Simulation summary

Q: What does PET-OMat-S (machine-learned potential) give for KHBr2 in R-3m?
A: The volume is 38.1 Å^3/atom.

Q: What does r2SCAN meta-GGA give for PbGaTi4 in P-6m2?
A: The volume is 17.5 Å^3/atom.

Task: estimate the rMS-RPBEl result for L21 Fe2MnGa in Fm-3m (remark: not the ground state; doubtful).
Answer: volume 11.8 Å^3/atom

Task: estimate the r2SCAN meta-GGA result for Cr2MnMo3V6 in Cmmm.
Answer: volume 13.2 Å^3/atom

Q: What does DFT (PBEsol) give for WV2C2Si in P63/mmc?
A: The volume is 10.9 Å^3/atom.

Task: estimate the MS-B86bl result for Mn3PtN in P-4m2.
Answer: volume 12.1 Å^3/atom
Experimentally, Mn3PtN (Pm-3m) has a volume of 12.53 Å³/atom (diffraction).

Task: estimate the r2SCAN meta-GGA result for NaSr2O6I in R-3.
Answer: volume 13.5 Å^3/atom

Q: What does PET-MAD-S 1.6 (machine-learned potential) give for AlTiB4 in P6/mmm (periodic 1/1 multilayer)?
A: The volume is 8.4 Å^3/atom.

Task: estimate the LAK result for NbLiF6 in Fm-3m.
Answer: volume 14.5 Å^3/atom

Q: What does r2SCAN+rVV10 give for PbLu2I2 in R-3m?
A: The volume is 33.7 Å^3/atom.

Q: What does DFT (PBEsol) give for Sn3S2I2 in C2/m?
A: The volume is 32.2 Å^3/atom.

Task: estimate the r2SCAN meta-GGA result for Mn3VGe2C2 in P3m1.
Answer: volume 11.3 Å^3/atom

Task: estimate the HSE06 hybrid DFT result for TiZrHfN3 in C2.
Answer: volume 11.0 Å^3/atom

Q: What does DFT-LDA give for ordered Mg0.25Cd0.75S0.5Se0.5 in R3m (external pressure of 1.5 GPa)?
A: The volume is 24.9 Å^3/atom.

Q: What does DFT (PBEsol) give for Sr3GeO5 in P-43m?
A: The volume is 16.3 Å^3/atom.

Task: estimate the DFT (PBEsol) result for InSr2NaI4Br2 in P1.
Answer: volume 40.7 Å^3/atom

Q: What does DFT (PBEsol) give for VW3 in Immm?
A: The volume is 15.0 Å^3/atom.

Q: What does B3PW91 give for chalcopyrite GaAgSe2 (external pressure of 1.5 GPa)?
A: The volume is 24.6 Å^3/atom.
In the lab, GaAgSe2 (I-42d) at ambient pressure shows a volume of 24.42 Å³/atom (diffraction).

Q: What does PET-OMat-S (machine-learned potential) give for GaFe3Si2 in P6/mmm (-0.8% isotropic strain within the (0001) plane)?
A: The volume is 13.3 Å^3/atom.

Task: estimate the SevenNet-0 (machine-learned potential) result for Cu2NiBa in R-3m.
Answer: volume 21.1 Å^3/atom

Q: What does PET-MAD-S 1.6 (machine-learned potential) give for Al2Mo3Ta3C4 in P3m1?
A: The volume is 12.9 Å^3/atom.

Task: estimate the r2SCAN meta-GGA result for Ta in Im-3m (-1% biaxial strain in the (111) plane).
Answer: volume 17.9 Å^3/atom
As measured, unstrained Ta (Im-3m) has a volume of 18.01 Å³/atom (diffraction).

Q: What does optB88-vdW give for As2SnSe5 in P1?
A: The volume is 31.2 Å^3/atom.

Q: What does PET-MAD-S 1.6+D3(BJ) (machine-learned potential) give for Cs2PdH3Cl in Amm2 (remark: doubtful: it relaxed to a cell whose proportions differ from the given one's by over 8%)?
A: The volume is 23.0 Å^3/atom.